First-principles data

crystal; space group; theory; E_f [eV/atom]; observed
Pb3Te4; R-3m; r2SCAN+rVV10; -0.29; -
10H-SiC; No. 156; r²SCAN; -0.30; SiC (cubic, beta, F-43m): formation enthalpy = -65.3 kJ/mol, or -0.338 eV/atom (298.15 K)
RbPt4O8; R-3m; HSE06; -0.57; -
Mg8V5O16; P1; r2SCAN+U; -2.78; -
Sr3TiRuO7; I4mm; r2SCAN+U; -2.86; -
orthorhombic Sn₂CaO₅; No. 55; HSE06; -2.04; -
Ag2PbTe2S; Cmc21; r2SCAN+rVV10; -0.07; -
Y3AlSe6; Cmc21; r2SCAN+rVV10; -1.89; -
hexagonal Mn₆YGe₆; No. 191; r²SCAN; -0.28; -
tetragonal AlW₂Si₃; No. 99; r²SCAN; -0.27; -
Heusler AlHfNi₂; -; r²SCAN; -0.64; formation enthalpy = -232.8 kJ/mol (high-temperature direct synthesis calorimetry)
hexagonal InBa₃; No. 176; revTPSS; -0.26; -
Ti4TaOs; C2/m; r²SCAN; -0.28; -
monoclinic Bi₃AsSe₂; No. 15; r2SCAN+rVV10; -0.14; -
BaCaSi; Pnma; vdW-DF-cx; -0.50; -
pyrite-type CdSe₂; -; HSEsol; -0.45; -
NaVO2; R-3m; r2SCAN+U; -2.35; -
monoclinic CsSrSiO₄H; No. 4; r2SCANh; -2.46; -
LiThCu4; F-43m; r²SCAN; -0.12; -
pyrite-type AuSb₂; -; r²SCAN; -0.06; formation enthalpy = -19.46 kJ/mol (298 K)
Hg2CdZnS4; I-42m; r²SCAN; -0.55; -
orthorhombic ZrCuNaS₃; No. 63; r²SCAN; -1.41; -
cubic ordered ScMg₀.₅Hg₀.₅; No. 225; r2SCAN+rVV10; -0.28; -
chalcopyrite-type BeSiP₂; -; r²SCAN; -0.46; -